Calculated properties

According to LDA, Ni2NBr (P-4m2) (on the lattice of Ni2NCl) has a density of states within about 0.2 eV of the Fermi level of 0.789 states/eV per atom and a mean Fermi velocity of 1.910 10⁵ m/s.

At the PBE level, SrCu2O2 (I4_1/amd) (-1.6% biaxial strain in the (001) plane) shows a strain normal to the (001) plane of 1.168 %.

At the PBEsol level, rock-salt HfN (Fm-3m) (-1.5% biaxial strain in the (001) plane) shows a volume of 11.0 Å³ per atom. In the lab, unstrained HfN (Fm-3m) shows a volume of 11.53 Å³/atom (diffraction).

According to MACE-MPA-0 (machine-learned potential), AgPtAu2 (P-6m2) has an elastic constant C44 of 23.04 GPa, a Poisson's ratio (Hill average) of 0.388, a longitudinal speed of sound in a polycrystal of 3.283 km/s, a transverse speed of sound in a polycrystal of 1.404 km/s and an elastic Debye temperature of 182.6 K.

According to rev-vdW-DF2, PbCdO2 (P4mm) (on the lattice of PbZnO2) has a mean distance to the nearest neighbour of 2.222 Å and a mean distance from the Cd site to its 4 nearest neighbours of 2.189 Å.

According to LDA, ordered Sn0.25Ge0.375Si0.375 (Cm) (+1.6% uniaxial strain along [001]) has a volume of 24.4 Å³ per atom.

According to r2SCAN, Cu2AuAl (Fm-3m) (at 2.5 GPa) has a lowest optical phonon at the zone centre (negative if imaginary) of 159.5 cm⁻¹.

According to r2SCAN, Cs2SiCl2F4 (I4/mmm) (-1% biaxial strain in the (110) plane) has a mean electron mass of 0.51 electron masses.

According to PET-OMAD-S (machine-learned potential), defect stannite zinc gallium selenide (I-42m) has a volume of 23.4 Å³ per atom.

At the r2SCAN level, MgZnCd2O4 (Cmc21) shows a lattice constant a of 6.778 Å, a lattice constant b of 12.02 Å, a lattice constant c of 5.485 Å, a density of 5.625 g/cm³, a mean distance to the nearest neighbour of 2.025 Å and a shortest distance from O to its first shell of neighbours of 1.953 Å.

At the PBEsol level, Ga2AlBN4 (P3m1) shows a hole mass (harmonic mean over directions) of 0.613 m_e.

At the LDA level, VTi2NbSi8 (Amm2) shows a density of states within about 0.4 eV of the Fermi level of 0.444 states/eV per atom.